Simulation summary

According to HSE, a neutral Cd vacancy (next to 3 S and 1 Te) in Cd2Hg3STe4 (Cm) (30-atom cell) has a calculated maximum bandgap in the neighbourhood of the Fermi energy of 0.650 eV and a calculated energy separation between the highest filled and lowest empty states of 0.000 eV.
At the r²SCAN level, Nb substituting for Sn in perovskite CdSnO3 (1-in-8 replacement) shows a calculated maximum bandgap in the neighbourhood of the Fermi energy of 1.823 eV and a calculated energy separation between the highest filled and lowest empty states of 0.000 eV. When undoped CdSnO3 (Pnma) is measured, the band gap is 3.0 eV (powder).
At the GGA-PBEsol level, a neutral missing Al atom in Ga2Al3BN6 (R3) (48 atoms per supercell) shows a calculated maximum bandgap in the neighbourhood of the Fermi energy of 2.412 eV and a calculated energy separation between the highest filled and lowest empty states of 0.397 eV.
According to r²SCAN, In substituting for Sn in FrSnTe3 (P-1) (1-in-6 replacement) has a calculated maximum bandgap in the neighbourhood of the Fermi energy of 0.657 eV and a calculated energy separation between the highest filled and lowest empty states of 0.000 eV.
According to r2SCAN+D3(BJ)-ATM, ordered Hf0.5Zr0.5O2 (I4_1md) has a calculated maximum bandgap in the neighbourhood of the Fermi energy of 4.827 eV and a calculated energy separation between the highest filled and lowest empty states of 4.827 eV.
At the r2SCAN0 level, As substituting for N in CaBe2N2 (I4/mcm) (1-in-16 replacement) shows a calculated maximum bandgap in the neighbourhood of the Fermi energy of 3.987 eV and a calculated energy separation between the highest filled and lowest empty states of 3.987 eV.
At the HLE16 level, a neutral N vacancy (site 2 of 8) in Sc3InAl4N8 (Pm) (48-atom cell) shows a calculated maximum bandgap in the neighbourhood of the Fermi energy of 0.949 eV and a calculated energy separation between the highest filled and lowest empty states of 0.701 eV.
According to HISS, a nanosheet of AcFBrI has a calculated maximum bandgap in the neighbourhood of the Fermi energy of 5.088 eV and a calculated energy separation between the highest filled and lowest empty states of 5.088 eV.
According to r2SCAN+rVV10+SOC, a neutral interstitial H atom in Pd2S3 (Pmmn) (30 atoms per supercell) has a calculated maximum bandgap in the neighbourhood of the Fermi energy of 0.258 eV and a calculated energy separation between the highest filled and lowest empty states of 0.000 eV.
According to AM05, ordered Cd0.6Zn0.4S0.8Te0.2 (Imm2) has a calculated maximum bandgap in the neighbourhood of the Fermi energy of 0.403 eV and a calculated energy separation between the highest filled and lowest empty states of 0.403 eV.
At the DD-RSH-CAM level, rock-salt ZnO shows a calculated maximum bandgap in the neighbourhood of the Fermi energy of 4.021 eV and a calculated energy separation between the highest filled and lowest empty states of 4.021 eV. In experiments on ZnO (phase not stated), the band gap is 3.37 eV (bulk literature value).
According to GGA-PBEsol, a neutral missing Mg atom (site 1 of 2) in Mg2Cd2Zn3O7 (R3m) (42 atoms per supercell) (remark: doubtful: the moment doesn't fit the electron count, so bands are partly filled on this k-mesh) has a calculated maximum bandgap in the neighbourhood of the Fermi energy of 0.474 eV and a calculated energy separation between the highest filled and lowest empty states of 0.000 eV.
According to PBEsol+D3(BJ), Sn substituting for P in BaSiP2O8 (C2/m) (1-in-8 replacement) has a calculated maximum bandgap in the neighbourhood of the Fermi energy of 3.933 eV and a calculated energy separation between the highest filled and lowest empty states of 0.108 eV.
At the N12-SX level, zinc-blende InN shows a calculated maximum bandgap in the neighbourhood of the Fermi energy of 0.664 eV and a calculated energy separation between the highest filled and lowest empty states of 0.664 eV. Experiment gives it a band gap of 0.61 eV (zincblende, direct).
At the HSE level, a neutral Zr vacancy in Pb3Zr2TiO9 (Amm2) (30-atom cell) shows a calculated maximum bandgap in the neighbourhood of the Fermi energy of 2.184 eV and a calculated energy separation between the highest filled and lowest empty states of 2.184 eV.
According to HSE, Ni substituting for B in Ca3BPO3 (P6_3/mmc) (1-in-6 replacement) has a calculated maximum bandgap in the neighbourhood of the Fermi energy of 2.610 eV, a calculated energy separation between the highest filled and lowest empty states of 0.000 eV, a net μ_spin per cell of 3 Bohr magnetons and a highest spin magnetic moment among all atomic sites of 1.581 Bohr magnetons.
According to GGA-PBEsol, InGa3Al3Sb7 (P1) has a calculated maximum bandgap in the neighbourhood of the Fermi energy of 0.462 eV and a calculated energy separation between the highest filled and lowest empty states of 0.462 eV.
According to r2SCAN+D3(BJ)-ATM, Sb substituting for Te in Ba2SeTe (R-3m) (1 in 7) has a calculated maximum bandgap in the neighbourhood of the Fermi energy of 1.337 eV and a calculated energy separation between the highest filled and lowest empty states of 0.000 eV.
At the optB86b-vdW level, Ga7P4AsSb2 (Cm) shows a calculated maximum bandgap in the neighbourhood of the Fermi energy of 0.311 eV and a calculated energy separation between the highest filled and lowest empty states of 0.311 eV.
At the Hartree-Fock level, Bi2SbSe3 (P-3m1) shows a calculated maximum bandgap in the neighbourhood of the Fermi energy of 3.306 eV and a calculated energy separation between the highest filled and lowest empty states of 3.306 eV.
At the HSE level, Zr substituting for Ti in 1T-TiS2 (P-3m1) (1-in-9 replacement) shows a calculated maximum bandgap in the neighbourhood of the Fermi energy of 0.754 eV and a calculated energy separation between the highest filled and lowest empty states of 0.754 eV. Experiment gives TiS2 (P-3m1) a band gap of 0.3 eV (give or take 0.1, an indirect gap, at an unstated temperature, by angle-resolved photoemission, on a nearly stoichiometric sample).
At the HSE level, Be substituting for Ga (next to 3 As and 1 P) in ordered GaP0.125As0.875 (I-42m) (1-in-16 replacement) shows a calculated maximum bandgap in the neighbourhood of the Fermi energy of 1.581 eV and a calculated energy separation between the highest filled and lowest empty states of 0.000 eV.
At the GGA-PBEsol level, Sb substituting for Pb (site 3 of 3) in Pb3Hf2SnO9 (P3m1) (1-in-9 replacement) shows a calculated maximum bandgap in the neighbourhood of the Fermi energy of 2.921 eV and a calculated energy separation between the highest filled and lowest empty states of 0.000 eV.
At the HSE level, Bi substituting for Te (site 1 of 2) in Mg3Zn3Se4Te2 (P3m1) (1-in-6 replacement) (remark: doubtful: the cells may be in different spin or electronic states, so their differences needn't come from the stated change) shows a calculated maximum bandgap in the neighbourhood of the Fermi energy of 0.970 eV, a net μ_spin per cell of 0.000 Bohr magnetons and a highest spin magnetic moment among all atomic sites of 0.000 Bohr magnetons.